First-principles data

* WNb$_2$Si$_2$ (space group P4/mbm): r2SCAN+D3(BJ)-ATM average volume per atom 15 Å3/atom
* BiGaO3 (space group Pcca): DFT-r2SCAN average volume per atom 14 Å3/atom
* MnPt$_5$ (space group Cmmm): DFT-PBEsol average volume per atom 15 Å3/atom
* L10 FePt, at a pressure of 6 GPa: MACE-MPA-0 (machine-learned potential) average volume per atom 14 Å3/atom; vs experiment: FePt (P4/mmm) at ambient pressure: volume 13.70 Å³/atom (diffraction)
* CH$_2$ClF (space group P2$_1$): r2SCAN+D3(BJ) (remark: doubtful: two programs disagree under rVV10) average volume per atom 13 Å3/atom; vs experiment: volume 13.39 Å³/atom (30 K, diffraction)
* SrScIn (space group P4/nmm): DFT-r2SCAN average volume per atom 32 Å3/atom
* β-ZrSi: r2SCAN+SOC average volume per atom 18 Å3/atom; vs experiment: volume 17.49 Å³/atom (diffraction)
* ordered BaSn$_{0.25}$Ge$_{0.75}$O$_3$ (space group P1): DFT-PBEsol average volume per atom 17 Å3/atom
* In$_5$NP$_2$As$_2$ (space group R3m), at a pressure of 4 GPa: GFN1-xTB (tight binding) average volume per atom 23 Å3/atom
* NbV$_2$C$_2$ (space group R-3m): DFT-HSE06 average volume per atom 11 Å3/atom
* ordered Si$_{0.5}$Ge$_{0.5}$ (space group P3m1), at a pressure of 3 GPa: DFT (LDA) average volume per atom 20 Å3/atom
* BeO (space group F-43m): DFT-PBEsol average volume per atom 7 Å3/atom; vs experiment: BeO (P63mc): volume 6.90 Å³/atom (diffraction)
* B2 RuZr: WC average volume per atom 17 Å3/atom; vs experiment: volume 17.16 Å³/atom (diffraction)
* ordered In$_{0.5}$Al$_{0.5}$P$_{0.75}$As$_{0.25}$ (space group R3m), uniaxial [0001] strain of -1%: GFN1-xTB (tight binding) average volume per atom 24 Å3/atom
* ordered CaCd$_{0.5}$Zn$_{0.5}$Se$_2$ (space group R3m): DFT-HSE06 average volume per atom 31 Å3/atom
* YGaAlAs$_3$ (space group C222$_1$): DFT (LDA) average volume per atom 25 Å3/atom